formula & symmetry & system & experiment & method & remark & result \\
\hline
MnRbCl$_3$ & P4/mbm & - & MnRbCl3 (phase not stated): ordered moment = 3.9 μB (for Mn, 4.2 K, from (100)+(003)+(101) magnetic lines, neutron diffraction) & r²SCAN+rVV10 & not the ground state & highest spin moment of any atom 4.550 μ_B \\
Cu$_5$As$_2$O$_{10}$ & P-1 & - & - & r²SCAN+rVV10 & - & highest spin moment of any atom 0.701 μ_B \\
CoCdMgAs$_2$O$_8$ & P1 & - & - & PBEsol+SOC & - & highest spin moment of any atom 2.567 μ_B; maximum absolute local orbital moment 0.151 μ_B \\
NiMnS$_4$ & C2/m & freestanding sheet, 2 layers & - & MS-PBEl & - & highest spin moment of any atom 2.943 μ_B \\
FrOsF6 & R-3 & - & - & DFT (PBEsol) & - & highest spin moment of any atom 1.587 μ_B \\
MnGa2O4 & C2/m & (010) surface, 4.5 Å film & - & DFT (PBEsol) & not the ground state & highest spin moment of any atom 4.093 μ_B \\
BaRhBiO6 & P312 & (11-20) surface, 10.8 Å film & - & DFT-LDA & - & highest spin moment of any atom 0.602 μ_B \\
CoIr$_2$Ru & I-4m2 & silver substitutional on iridium (site 1 of 2), 1 in 16 & - & mBEEF & doubtful & highest spin moment of any atom 1.844 μ_B \\
ordered K$_{0.5}$Na$_{0.5}$RuO$_3$ & C2/c & (001) face, 13.7 Å film & - & DFT (PBEsol) & not the ground state & highest spin moment of any atom 0.448 μ_B \\
monoclinic WNiO$_4$ & - & - & ordered moment = 2.25 μB (for Ni, by neutron diffraction, on a single crystal) & r²SCAN-L & not the ground state & highest spin moment of any atom 1.611 μ_B \\
Sr2GdRuO6 & P21/c & - & - & r2SCAN meta-GGA & not the ground state & highest spin moment of any atom 6.750 μ_B \\
Ti$_2$FeO$_5$ & P-1 & - & - & MS0 & - & highest spin moment of any atom 3.632 μ_B \\
NiGeO$_3$ & R-3 & (0001) face, 13.6 Å film & - & HISS & - & highest spin moment of any atom 1.771 μ_B \\
CoK$_2$F$_2$Br$_2$ & C2/m & - & - & MS-PBEl & - & highest spin moment of any atom 2.668 μ_B \\
Ba$_3$Se$_2$Po & P-3m1 & neutral hydrogen at an interstitial site, 24-atom cell & - & r2SCAN meta-GGA & doubtful: differences from other cells or methods may come from unequal k-meshes, smearings or other settings & highest spin moment of any atom 0.412 μ_B \\
spinel Ni$_2$GeO$_4$ & - & palladium substitutional on nickel, 1 in 8 & - & r2SCAN meta-GGA & - & highest spin moment of any atom 1.681 μ_B \\
Rb2ZrCl4Br2 & C2/m & In substituting for Zr, 1 in 4 & - & MS-B86bl & - & highest spin moment of any atom 0.122 μ_B \\
NiNaSO$_4$F & C2/c & - & - & HLE16 & not the ground state & highest spin moment of any atom 1.604 μ_B \\
Ca$_3$Sr$_3$As$_4$P$_2$ & P-62m & silicon substitutional on phosphorus, 1 in 6 & - & HSE06 hybrid DFT & - & highest spin moment of any atom 0.125 μ_B \\
V$_2$CuF$_{12}$ & P-1 & freestanding sheet, 1 layer & - & HSE06+D3(BJ) & - & highest spin moment of any atom 0.849 μ_B \\
Al$_2$In$_3$NP$_4$ & Cm & neutral indium interstitial, 30-atom cell & - & HSE06 hybrid DFT & doubtful: the result may have an error that comes from the set-up or the analysis & highest spin moment of any atom 0.057 μ_B \\
AgFeF4 & Cmcm & - & - & r2SCAN meta-GGA & not the ground state & highest spin moment of any atom 4.146 μ_B \\
NbFeSr$_2$O$_6$ & P2$_1$/c & (010) face, 8.3 Å film & - & DFT (PBEsol) & not the ground state & highest spin moment of any atom 3.695 μ_B \\
NiMnS$_2$O$_8$ & P-3m1 & - & - & TASK & - & highest spin moment of any atom 4.700 μ_B \\